First-principles data

* Zr6TiTe2 [P-62m], on the lattice of Zr6NiTe2: PBE average DOS within approximately ±0.2 eV of the Fermi level 0.814 states/eV per atom
* orthorhombic GaAlNP [Pmm2, orthorhombic], uniaxial [100] strain of +0.75%: PBEsol strain energy per atom 0.459 meV/atom, uniaxial stress (tension positive) 1.364 GPa
* tetragonal YSi2NbO8 [I-4, tetragonal]: mBJ computed bandgap 3.5 eV
* TaNbBi2 [Imm2]: PET-OMAD-S (machine-learned potential) GH 42.85 GPa, Hill-averaged Young's modulus 114.6 GPa, Voigt-Reuss-Hill Poisson ratio ν_VRH 0.338, polycrystalline longitudinal elastic wave velocity vl 3.693 km/s, vt (polycrystal) 1.829 km/s, ΘD (elastic) 216.7 K
* α-SnO, under biaxial strain of +0.8% in the (001) plane: PBE+D3(BJ) V/N 18 Å³ per atom; vs experiment: unstrained SnO (P4/nmm): volume = 18.13 Å³/atom (296 K, diffraction)
* tetragonal Ga4SbAs2P [P-42m, tetragonal]: HSE06@PBE computed bandgap 0.8 eV
* HfSSe [C2/m], +1.2% shear strain between [010] and [100]: PET-OMat-S+D3(BJ) (machine-learned potential) min. optical phonon freq. at Γ (imag. as negative) 54.99 1/cm
* monoclinic SnWO5 [Pm, monoclinic], at 20 gigapascals: PBE unit-cell parameter a 3.634 angstrom, lattice constant b 3.679 angstrom, lattice constant c 6.278 angstrom, theoretical density 7.572 g/cm^3, average nearest-neighbour interatomic distance 1.874 angstrom, longest O–X distance (X = first-shell neighbor) 2.096 angstrom
* monoclinic BaSr3Si4N8 [Cm, monoclinic], under biaxial strain of +3% in the (001) plane: PBEsol longest Sr–X distance (X = first-shell neighbor) 2.965 angstrom, εzz (z normal to the (001) plane) -1.522 %
* tetragonal CuGe2Pb3O6 [P4mm, tetragonal]: rev-vdW-DF2 (remark: doubtful) average DOS within approximately ±0.4 eV of the Fermi level 0.129 states/eV per atom, DOS spin polarization near EF -3.24 %
* V3Cu3B [Fd-3m]: PBE heat of formation 0.0 eV atom⁻¹
* tetragonal ScTlTe2 [I4/mcm, tetragonal]: r2SCAN V/N 35 Å³ per atom
* hexagonal Ge3Si3N8 [P-6, hexagonal], (0001) plane strained biaxially by +2.4%, remaining dimensions unchanged: PBEsol computed bandgap 2.5 eV
* BiAlO3 [Pmm2], at 6 GPa: LAK (remark: doubtful) average DOS within approximately ±0.2 eV of the Fermi level 0.138 states/eV per atom
* GeSc2Te4, sheet, +2.4% uniaxial strain along a shortest lattice vector, other dimensions held: SCAN E_vac − E_CBM 4.5 eV
* rhombohedral GaAl3O6 [R-3, rhombohedral], uniaxial [0001] strain of +3%: PBE0@PBE computed bandgap 6.9 eV; vs experiment: GaAl3O6 (alloy, R-3c): band gap = 7.88 eV (film, XPS energy-loss onset)
* anatase-type SnO2: HSE06@PBE computed minimum direct band gap 3.726 eV; vs experiment: SnO2 (rutile, P42/mnm): band gap = 3.7 eV
* rhombohedral PbPtF6 [R-3m, rhombohedral]: GLLB-SC computed bandgap 3.2 eV
* orthorhombic InAu3O2 [Pmma, orthorhombic]: SevenNet-0 (machine-learned potential) (remark: without LO-TO splitting) highest-frequency Γ mode without LO–TO splitting 793 1/cm
* monoclinic InGaP2 [Cm, monoclinic]: HSE06@PBE computed bandgap 1.9 eV; vs experiment: InGaP2 (phase not stated): band gap = 1.8 eV
* rhombohedral MgZnSn2O6 [R3, rhombohedral]: PBEsol min. optical phonon freq. at Γ (imag. as negative) 124.2 1/cm
* Al4P3As [P-4m2], +2.25% biaxial strain in the (001) plane, other dimensions held: LDA+SOC (remark: doubtful) me* 0.34 mₑ
* hexagonal SrCo9P5 [P6_3/mmc, hexagonal]: PBE computed band gap on the k-point mesh, which may exceed the true gap (0 if below 0.1 eV) 0.00 eV
* 8H-ZnS, uniaxial [0001] strain of -1%: SevenNet-l3i5 (machine-learned potential) strain energy per atom 0.665 meV/atom, uniaxial stress (tension positive) -1.049 GPa
* cubic Mn3S4 [Fd-3m, cubic]: PBE (remark: not the ground state) V/N 19 Å³ per atom
* skutterudite LaRu4P12, uniaxial [001] strain of +0.5%: rev-vdW-DF2 average DOS within approximately ±0.4 eV of the Fermi level 0.209 states/eV per atom
* orthorhombic Al2SeS [Pmn2_1, orthorhombic], uniaxial [100] strain of +1.6%: PBE longest Se–X distance (X = first-shell neighbor) 2.464 angstrom, average Poisson strain -0.335 %
* Tm2Co12P7 [P-6]: PBE V/N 12 Å³ per atom
* cubic PdSi [P2_13, cubic]: PBEsol V/N 14 Å³ per atom; vs experiment: PdSi (Pnma): volume = 14.51 Å³/atom (diffraction)
* tetragonal perovskite PbVO3: SCAN maximum atom-resolved spin moment 0.973 Bohr magnetons
* monoclinic TaMoIr3Co3 [Pm, monoclinic]: optB88-vdW magnetic moment per atom 0.1 μB per atom
* monoclinic Cd2SnSiN4 [Pc, monoclinic]: MACE-MPA-0 (machine-learned potential) min. optical phonon freq. at Γ (imag. as negative) 77.37 1/cm